Q: What does DD-r²SCANH give for a neutral V(Co) center in cobalt iodide CoI3 (space group C2/m) (32-site supercell) (remark: doubtful)?
A: The net spin magnetisation per cell is 1 μB.

Task: estimate the mTASK result for Si2GeSn(110) surface (space group Fmm2) (H-passivated thin film, t = 13.0 Å).
Answer: ionization potential 4.52 eV

Task: estimate the r²SCAN result for a Zn(Ga) center in GaB4As5 (space group Cm) (1 in every 5 substituted) (remark: doubtful: the moment doesn't fit the electron count, so bands are partly filled on this k-mesh).
Answer: net spin magnetisation per cell 0.667 μB and largest single-site spin moment (m_max) 0.075 μB

Q: What does r²SCAN+SOC give for a neutral N interstitial in MgZr2In (space group I4/mmm) (32-atom cell)?
A: The density of states within about 0.4 eV of the Fermi energy is 0.758 states/eV per atom.

Q: What does vdW-DF3-opt2 give for a neutral V(Si) center (3-fold site) in scandium cobalt titanium silicide ScCoTiSi2 (space group C2/m) (30-atom cell, chemical potentials of the pure elements) (remark: doubtful: it includes the strain energy of another functional's geometry)?
A: The formation energy E_f is 3.37 eV.

Q: What does HSE give for Hg substituting for Zn (next to 2 Au, 6 Mg and 2 Zn) in Mg3Au2Zn4 (space group C2/m) (1 in 16)?
A: The density of states within about 0.4 eV of the Fermi energy is 0.273 states/eV per atom.

Q: What does MACE-MPA-0 (machine-learned potential) give for a neutral Mn(Sb) center (4-fold site) in ytterbium manganese antimonide YbMnSb2 (space group P4/nmm) (32-atom cell, chemical potentials of the pure elements) (remark: doubtful)?
A: The formation energy E_f is 1.51 eV.

Task: estimate the HISS result for MoSi2-type AlAu2(101) surface (space group I4/mmm) (6.2 Å thick) (remark: doubtful: it includes the strain energy of another functional's geometry).
Answer: E_surf 1.29 J/m2

Q: What does r²SCAN give for a (001) slab of manganese silicide MnSi2 (space group I4/mmm) (3.7 Å thick)?
A: The E_surf is 1.74 J/m2.

Q: What does r²SCAN give for a neutral Ti(Sr) center in strontium zirconium titanium oxide Sr2ZrTiO6 (space group C2/m) (30-atom cell, chemical potentials of the pure elements)?
A: The formation energy E_f is 3.51 eV.

Q: What does HSE give for a Sn(I) center (site 3 of 4) in AuKI4O12 (space group P1) (8.33% Sn doping)?
A: The calculated largest energy gap near the Fermi level is 1.849 eV, the calculated energy gap between occupied and unoccupied states is 1.043 eV, the net spin magnetisation per cell is 1 μB and the largest single-site spin moment (m_max) is 0.382 μB.

Q: What does vdW-DF2 give for Ni substituting for Al in rhombohedral LaAlO3 (space group R-3c) (25% Ni) (remark: doubtful)?
A: The calculated largest energy gap near the Fermi level is 1.745 eV.
When undoped LaAlO3 (R-3c) is measured, the band gap is 5.6 eV (single crystal, optical measurement).